Calculations on hexagonal Fe3Sn (+1% isotropic strain within the (0001) plane) with PBE yield a net spin moment of 1.75 μB/atom. Experimentally, Fe3Sn (P63/mmc) has a net moment of 1.7 μB/atom (at 2 K, by SQUID magnetometry, on a single crystal).
With HSE06, we obtain for PrBi2O4Br in P4/mmm (fixed PrBi2O4I cell) a net spin moment of 0.25 μB/atom.
With PBEsol, we obtain for CoIrPt2CuAl5 in Pm a net spin moment of 0.04 μB/atom.
Calculations on MnGa2PbO6 in P-6m2 with MS2 yield a net spin moment of 0.40 μB/atom.
With PBE+U, we obtain for Ca2MnGaO5 in Cc a net spin moment of 0.44 μB/atom.
With PBEsol, we obtain for Li3Ni3AgO8 in R-3m (at a pressure of 5 GPa) a net spin moment of 0.18 μB/atom.
With PBE, we obtain for La3Co2Sn7 in Cmmm a net spin moment of 0.00 μB/atom.
With r²SCAN, we obtain for Pt4Mn3Al in Im-3m (remark: not the ground state) a net spin moment of 1.72 μB/atom.
Calculations on CaNi2O4 in I41/a (+3.6% isotropic strain within the (001) plane) with PBEsol yield a net spin moment of 0.29 μB/atom.
Calculations on K2ReCl3Br3 in R3m (shear strain of +4.5% between the [0001] and [1-100] directions) with HSE06@PBE yield a net spin moment of 0.33 μB/atom.
With rev-vdW-DF2, we obtain for Cr2OSeBr2 in Pmm2 (fixed Cr2OSBr2 cell) a net spin moment of 1.00 μB/atom.
With LDA, we obtain for Sr2ZrRuO6 in I4/m ([100] axis strained by +1.5%, remaining dimensions unchanged) a net spin moment of 0.20 μB/atom.